Calculated properties

| Formula | Symmetry | System | Method | Remark | Highest Γ-point phonon frequency [1/cm] | observed |
|---|---|---|---|---|---|---|
| B2 CoFe | - | (111) biaxial strain, ε = -2% | HSE06 | without LO-TO splitting | 301 | - |
| O5 Ta2 | #59 | (001) biaxial strain, ε = -3% | PBEsol | without LO-TO splitting | 1074 | - |
| As4 Ge1 Si1 Zn2 | #121 | - | r²SCAN | without LO-TO splitting | 402 | - |
| Mg2 Pt3 Si1 | #166 | - | PBEsol | without LO-TO splitting | 386 | - |
| As1 Cu1 Sr1 | #194 | - | PBEsol | without LO-TO splitting | 208 | - |
| Ge3 O8 Sn1 | #10 | - | PBEsol | without LO-TO splitting | 794 | - |
| Al4 Cu1 Ga2 La1 | #123 | - | HSE06 | without LO-TO splitting | 370 | - |
| Hg3 Se1 Te2 | #119 | - | r²SCAN | without LO-TO splitting | 147 | - |
| Cs1 P1 Sr1 | #129 | - | PET-OMat-S+D3(BJ) (machine-learned potential) | without LO-TO splitting | 199 | - |
| orthorhombic MgSiN2 | - | biaxially strained by +1.6% in the (001) plane, cell otherwise fixed | r²SCAN | without LO-TO splitting | 947 | unstrained MgSiN2 (wurtzite-derived orthorhombic, Pna21): highest zone-centre phonon 1026 cm⁻¹ (powder, Raman) |
| Pb3 Se2 Sn1 Te2 | #42 | - | PBEsol | without LO-TO splitting | 114 | - |
| Al1 Hf1 Nb2 | #123 | - | HSE06 | without LO-TO splitting | 321 | - |
| Cu2 Te3 Ti1 | #44 | - | r²SCAN | without LO-TO splitting | 280 | - |
| Br1 I1 Lu2 S2 | #25 | - | HSE06+D3(BJ) | without LO-TO splitting | 334 | - |
| tetra-auricupride (AuCu) | - | - | PET-OMat-S (machine-learned potential) | without LO-TO splitting | 188 | - |
| C1 Ga1 Hf2 | #166 | +0.75% uniaxial deformation along [11-20] | SevenNet-l3i5 (machine-learned potential) | without LO-TO splitting | 497 | - |
| Cd1 Mg2 Se4 Zn1 | #115 | (110) biaxial strain, ε = +2% | r²SCAN | without LO-TO splitting | 332 | - |
| As2 Bi6 La3 Sb1 | #12 | (010) biaxial strain, ε = +1% | PBEsol | without LO-TO splitting | 141 | - |
| Cu4SnSiS6 | Cm | -1.2% biaxial strain in the (001) plane | PET-OMat-S (machine-learned potential) | without LO-TO splitting | 509 | - |
| Al2 Mn3 Nb1 | #123 | lattice parameters set to HfAl2Mn3 values | PBEsol | doubtful: it relaxed to a cell whose proportions differ from the given one's by over 8%; without LO-TO splitting | 318 | - |
| KGaO2 | P63/mmc | - | LDA | without LO-TO splitting | 598 | - |
| RbPtH2 | Cmcm | - | HSE06 | without LO-TO splitting | 1628 | - |
| Al1 Cu1 W1 | #69 | - | HSE06 | without LO-TO splitting | 359 | - |
| Be2Zn3Se4Te | R3m | -3% biaxial strain in the (11-20) plane | HSE06 | without LO-TO splitting | 575 | - |
| As3 Ga4 In1 P2 | #160 | (0001) biaxial strain, ε = +1.2% | PBEsol | without LO-TO splitting | 362 | - |
| Al2 Nb2 Zr1 | #127 | - | PBEsol | without LO-TO splitting | 452 | - |
| Al1 As1 In3 Sb3 | #8 | -0.5% uniaxial deformation along [100] | r²SCAN | without LO-TO splitting | 321 | - |
| Ge2Si3C3 | P3m1 | +4.5% shear strain between [11-20] and [1-100] | PBEsol | without LO-TO splitting | 804 | - |
| Al2 Ga1 N3 | #139 | (001) biaxial strain, ε = -1.6% | PBEsol | without LO-TO splitting | 700 | - |
| Na2 P1 Se4 Tl1 | #121 | at 2 GPa | HSE12s | without LO-TO splitting | 452 | - |
| Al4 Cu1 Rh1 | #124 | - | PBEsol | without LO-TO splitting | 367 | - |
| As1 Rb1 Sr1 | #129 | - | WC | without LO-TO splitting | 156 | - |